Fe2In3 (P-3m1), +1% biaxial strain in the (0001) plane; DFT (PBEsol); V/N: 19 Å³/atom
ordered PbSe0.5S0.5 (P4/mmm), under +1.5% shear between [001] and [110]; HSE06 hybrid DFT; calculated bandgap energy: 0.7 eV; vs measured: unstrained PbSe0.5S0.5 (alloy, Fm-3m): band gap = 0.33 eV (300 K)
CaSbAsO6 (P-31m); r2SCAN meta-GGA (remark: doubtful: two programs disagree under PBEsol); hole effective mass (harmonic mean over directions): 4.064 m_0
In5AlP5Sb (P3m1); DFT (PBEsol); formation enthalpy: -0.2 eV per atom
Ba3Ag3Cd2InGe6 (F222), under +2.25% shear between [010] and [100]; DFT (PBEsol); DOS within ~0.4 eV of E_F: 0.268 states/eV per atom; strain energy: 1.588 meV/atom; shear stress σ_s: 0.968 GPa
O1-NiO2, uniaxially strained by -1.5% along [0001]; optB86b-vdW (remark: doubtful: it relaxed to a cell whose proportions differ from the given one's by over 8%); electron band mass: 0.73 m_0
CeIrAl4Ge2 (P4/mmm); DFT (PBEsol); magnetic moment: 0.1 μB per atom
Ca3CuN2O (P4/mmm); SevenNet-l3i5 (machine-learned potential) (remark: without LO-TO splitting); highest phonon wavenumber at q = 0 (without LO–TO splitting): 672 cm^-1
NbCoSi (F-43m); SevenNet-l3i5 (machine-learned potential); longitudinal sound speed in the polycrystalline material: 5.861 km s⁻¹; shear sound speed (polycrystalline): 2.270 km s⁻¹; Debye temperature Θ_D from the average sound velocity: 309.7 K
Mo4W5 (C2/m), -3% biaxial strain in the (001) plane; PET-MAD-S 1.6 (machine-learned potential); strain energy: 37.35 meV/atom; average in-plane stress (tensile positive): -13.02 GPa
D88 Mn5Ge3, (0001) plane strained biaxially by -1.2%; DFT (PBEsol); unit-cell parameter a: 6.939 angstrom; unit cell dimension c: 4.905 angstrom; density: 8.000 g cm⁻³; nearest-neighbor distance averaged over all atoms: 2.408 angstrom; minimum first-shell coordination distance d_min of Mn: 2.394 angstrom; distance from Mn to its farthest first-shell neighbor: 2.976 angstrom; vs measured: unstrained Mn5Ge3 (D8_8 type, P63/mcm): a = 7.206, c = 5.04 Å (298 K, powder XRD)
HfSiO4 (Cmmm); DFT-LDA; calculated E_g^dir: 1.755 eV
HfZrGa2 (P21/c); vdW-DF2 (remark: doubtful: it includes the strain energy of another functional's geometry); formation enthalpy: -0.3 eV per atom
CS2 (P4_2/mnm), (001) plane strained biaxially by +0.75%; vdW-DF; calculated bandgap energy: 2.8 eV
ordered Si0.5Ge2.5N4 (Pm); HSE06 hybrid DFT; unit-cell parameter a: 7.945 angstrom; b lattice parameter: 3.044 angstrom; unit cell dimension c: 7.956 angstrom; density: 5.009 g cm⁻³; nearest-neighbor distance averaged over all atoms: 1.800 angstrom; β (conventional cell): 119.9 °
SrMg2InGe (I4mm), at 3 gigapascals; r2SCAN meta-GGA; unit-cell parameter a: 4.480 angstrom; unit cell dimension c: 11.95 angstrom; density: 4.483 g cm⁻³; nearest-neighbor distance averaged over all atoms: 2.833 angstrom; minimum first-shell coordination distance d_min of Mg: 2.724 angstrom; distance from Mg to its farthest first-shell neighbor: 3.168 angstrom
SnGeS2Se2, two-dimensional crystal; HSEsol; electron affinity: 5.5 eV
Gd2S3-type Y2O3, at 10 gigapascals; HSE06 hybrid DFT; distance from O to its farthest first-shell neighbor: 2.557 angstrom; (V − V_0)/V_0: -5.547 %
Magnéli phase Ti9O17, (010) plane strained biaxially by -1%; HSE06 hybrid DFT (remark: doubtful: the cells may differ in a second way, such as a distortion that only some of them made, so their differences needn't come from the stated change); DOS within ~0.4 eV of E_F: 0.288 states/eV per atom; strain energy: 4.260 meV/atom; average in-plane stress (tensile positive): -2.511 GPa
C8H18N2O4 (C2/m), at 3 gigapascals; HSE06+D3(BJ); calculated bandgap energy: 6.7 eV
Ti2V3Cu (R-3m); r2SCAN meta-GGA; V/N: 14 Å³/atom
NaTaO3 (Cmmm); r2SCAN meta-GGA; V/N: 13 Å³/atom; vs measured: NaTaO3 (Pnma): volume = 12.54 Å³/atom (diffraction)
USn (R-3m), +2.4% uniaxial strain along [0001]; r2SCAN meta-GGA; DOS within ~0.2 eV of E_F: 1.261 states/eV per atom; average Fermi velocity: 3.310 10⁵ m/s; DOS spin polarization near E_F: 64.01 %; largest on-site spin moment: 2.061 μ_B; uniaxial stress (+ tensile, − compressive): 3.961 GPa
Pd3Al (P6_3/mmc); HSE06 hybrid DFT; DOS within ~0.2 eV of E_F: 0.288 states/eV per atom; second-order elastic constant C11: 221.5 GPa; second-order elastic constant C12: 150.2 GPa; second-order elastic constant C13: 135.2 GPa; second-order elastic constant C33: 275.8 GPa; second-order elastic constant C44: -6.84 GPa
Cd3Mg3TeS3Se2 (Cm); SevenNet-l3i5 (machine-learned potential); formation enthalpy: -0.9 eV per atom
RbNiO6I (P312), at 6 gigapascals; revTPSS; hole effective mass (harmonic mean over directions): 3.600 m_0
Mg2Cd2S3Se (R3m); DFT (PBEsol); K_0: 57 GPa
β-PbO, uniaxially strained by -1% along [010]; AK13; onset of the high-absorption region (α ≥ 10/μm): 3.509 eV; reflectance R at λ = 589 nm: 18.16 %; refractive index at 589 nm: 2.485; extinction coefficient κ (λ = 589 nm): 0.000; refractive index at 193 nm: 2.054; extinction coefficient κ (λ = 193 nm): 1.415; vs measured: unstrained PbO (massicot, Pbcm): refractive index = 2.51 (at 589 nm)
HfTiN2H2 (P4mm); HSE06 hybrid DFT; calculated bandgap energy: 0.0 eV
delafossite AgInO2 (R-3m); BLYP+D3; electron band mass: 0.28 m_0
Pt6Mn5Al (C2/m); HSEsol (remark: not the ground state); calculated bandgap energy: 0.0 eV
Pt5SSe8Te (P3m1); DFT-LDA (remark: doubtful); DOS within ~0.4 eV of E_F: 0.315 states/eV per atom